Within revTPSS, cubic BaTiO3 (space group Pm-3m) is found to have a cell volume per atom of 12.8 A^3/atom. In the lab, it shows a volume of 13.14 Å³/atom (298 K, diffraction).

Within PET-OMat-S (machine-learned potential), AlIn₅As₄Sb₂ (space group Pmm2, orthorhombic) is found to have a cell volume per atom of 30.7 A^3/atom.

Within MS-PBEl, SnNiCo (space group F4̄3m, cubic) (remark: not the ground state; doubtful) is found to have a cell volume per atom of 15.7 A^3/atom. In the lab, SnNiCo (P63/mmc) shows a volume of 12.76 Å³/atom (diffraction).

HfZrAg (space group P4/mmm) was studied in r²SCAN, where its cell volume per atom equals 20.8 A^3/atom.

Within WC, barium zirconate (BaZrO₃) (space group I4/mcm, tetragonal) is found to have a cell volume per atom of 14.7 A^3/atom. In the lab, BaZrO3 (Pm-3m) shows a volume of 14.73 Å³/atom (diffraction).

Nb₂Ta₂Ti₂C₃ (space group C2/m, monoclinic) was studied in r²SCAN, where its cell volume per atom equals 13.7 A^3/atom.

Within SevenNet-0 (machine-learned potential), Ga₂Zn₃CdAg₂S₈ (space group P1, triclinic) (under uniaxial strain of -1.5% in the [010] direction) is found to have a cell volume per atom of 21.8 A^3/atom.

Within r²SCAN, antiperovskite tetracobalt nitride is found to have a cell volume per atom of 10.2 A^3/atom.

Within r²SCAN, Sn₃Ni₄Sb (space group C2/m, monoclinic) is found to have a cell volume per atom of 17.0 A^3/atom.

SnPd2Te3Se3 (space group P3m1) was studied in MACE-MPA-0 (machine-learned potential), where its cell volume per atom equals 25.5 A^3/atom.

Pd₃Sb₂ (space group Ibam, orthorhombic) was studied in r²SCAN, where its cell volume per atom equals 19.1 A^3/atom.

VRb₂FrTe₄ (space group I4̄2m, tetragonal) was studied in SOGGA11, where its cell volume per atom equals 59.0 A^3/atom.

Within rev-vdW-DF2, N (space group Pa-3) is found to have a cell volume per atom of 21.4 A^3/atom.

Cu₂Pt₃Fe₂ (space group C2/m, monoclinic) was studied in PBEsol, where its cell volume per atom equals 13.1 A^3/atom.

Si₁₃C (space group Imm2, orthorhombic) (at 10 gigapascals) was studied in GAM, where its cell volume per atom equals 16.8 A^3/atom.

Within r2SCAN+D3(BJ)-ATM, Al3Mo2Cu (space group P4/mmm) is found to have a cell volume per atom of 14.6 A^3/atom.

Within r²SCAN, MnZr₂Mg₂ (space group I4/mmm, tetragonal) (under uniaxial strain of -1% in the [110] direction) is found to have a cell volume per atom of 20.3 A^3/atom.

Sn₂AgNi₃Sb (space group Cm, monoclinic) (at 12 gigapascals) was studied in SevenNet-l3i5 (machine-learned potential), where its cell volume per atom equals 16.1 A^3/atom.

Within PET-OMat-S (machine-learned potential), In₅RuHf (space group P4/mmm, tetragonal) is found to have a cell volume per atom of 22.1 A^3/atom.

Within r²SCAN, Lu2IrCo (space group P4/mmm) is found to have a cell volume per atom of 18.3 A^3/atom.

Within GAM, ZnLi₃Co₈Ge₄ (space group I4/mmm, tetragonal) is found to have a cell volume per atom of 11.3 A^3/atom.

Within PET-OMat-S (machine-learned potential), Ge₃Sn₈C (space group P3m1, trigonal) is found to have a cell volume per atom of 29.9 A^3/atom.

Within PBEsol, BaAg5 (space group P6/mmm) is found to have a cell volume per atom of 21.6 A^3/atom. Measurements on it find a volume of 21.94 Å³/atom (diffraction).

SrSb₄O₆Br₂ (space group I4/mmm, tetragonal) was studied in HSE06+D3, where its cell volume per atom equals 17.9 A^3/atom.